Compound; Space group; System; Theory; Remark; Mean atomic volume [Å³ per atom]; experimental value
tetragonal Os2LaGe2; I4/mmm; -; r2SCAN meta-GGA; -; 18.9; -
GeSi3C3Sn; P3m1; -1% uniaxial strain along [0001]; PET-MAD-S 1.6 (machine-learned potential); -; 13.9; -
tetragonal CuSr2O2ClBr; I4mm; -; r2SCAN meta-GGA; -; 18.9; -
tetragonal TiBaSe3; P4mm; -; r2SCAN meta-GGA; -; 26.2; -
monoclinic MnCu2SiS3Se; Cm; -; r2SCAN meta-GGA; -; 19.1; -
Mg4CdHgS6; P1; -; r2SCAN meta-GGA; -; 23.6; -
monoclinic C6H6S6; P2_1/c; at 6 GPa; rVV10; -; 11.0; C6H6S6 (P21/c) at ambient pressure: volume 14.51 Å³/atom (293 K, diffraction)
Nb3Pd4Si4; Immm; -; MACE-MPA-0 (machine-learned potential); -; 15.1; -
monoclinic AlGaInS3; Cm; -; rev-vdW-DF2; -; 23.3; -
tetragonal TaCs2OCl5; I4mm; -; HSE06 hybrid DFT; -; 31.7; -
cubic CuSc3; Pm-3m; -; DFT (PBEsol); -; 19.6; -
trigonal Al5CuAgPt; P3m1; -; DFT (PBEsol); -; 15.7; -
UV2; P6/mmm; -; HSE06 hybrid DFT; -; 16.3; -
monoclinic V3CaO8; P2_1/m; -; r2SCAN meta-GGA; -; 12.4; -
trigonal V2Ta3CN4; P3m1; -; r2SCAN+SOC; -; 10.1; -
IrAgCu2Al4; P3m1; +1.6% uniaxial strain along [0001]; r2SCAN meta-GGA; -; 15.1; -
InGa6As7; R3m; -0.8% biaxial strain in the (0001) plane; r2SCAN meta-GGA; -; 23.3; -
Ga8TeSe4S3; P3m1; at 2 GPa; r2SCAN+D3(BJ); -; 22.7; -
triclinic C20H20S2; P-1; at 2 GPa; rVV10; -; 8.3; C20H20S2 (P-1) at ambient pressure: volume 10.03 Å³/atom (300 K, diffraction)
orthorhombic CdCu2SiTe4; Ama2; -; DFT (PBEsol); -; 27.4; -
orthorhombic AlPt2; Pnma; -; MEAM (force field); -; 14.5; -
rhombohedral Sc2SnSe4; R-3m; -; DFT-LDA; -; 23.9; -
triclinic C7H10N2O2; P-1; at 4 GPa; rVV10; doubtful: the cell isn't fully relaxed; 7.1; C7H10N2O2 (P-1) at ambient pressure: volume 9.08 Å³/atom (diffraction)
rhombohedral CuPd6; R-3; -; AM05; -; 14.1; -
hexagonal PdCo6Rh; P-6m2; -; r2SCAN meta-GGA; -; 11.8; -
rhombohedral Ga2InB2As5; R3m; -; r2SCAN meta-GGA; -; 20.2; -
tetragonal Ni2Pd9Te; P4/mmm; -; MACE-MPA-0 (machine-learned potential); -; 15.2; -
Sn3Si2C3; Fmm2; -; OFR2; -; 17.1; -
trigonal Hf3Br2Cl4; P3m1; -0.75% biaxial strain in the (0001) plane; rev-vdW-DF2; -; 21.9; -
tetragonal Zr3Sr4O10; I4/mmm; -; HSE06 hybrid DFT; -; 14.7; -
rutile (TiO2); -; -; r2SCAN meta-GGA; -; 10.4; volume 10.41 Å³/atom (diffraction)
hexagonal PbAgY; P6_3/mmc; -; HSE12s+SOC; -; 24.8; -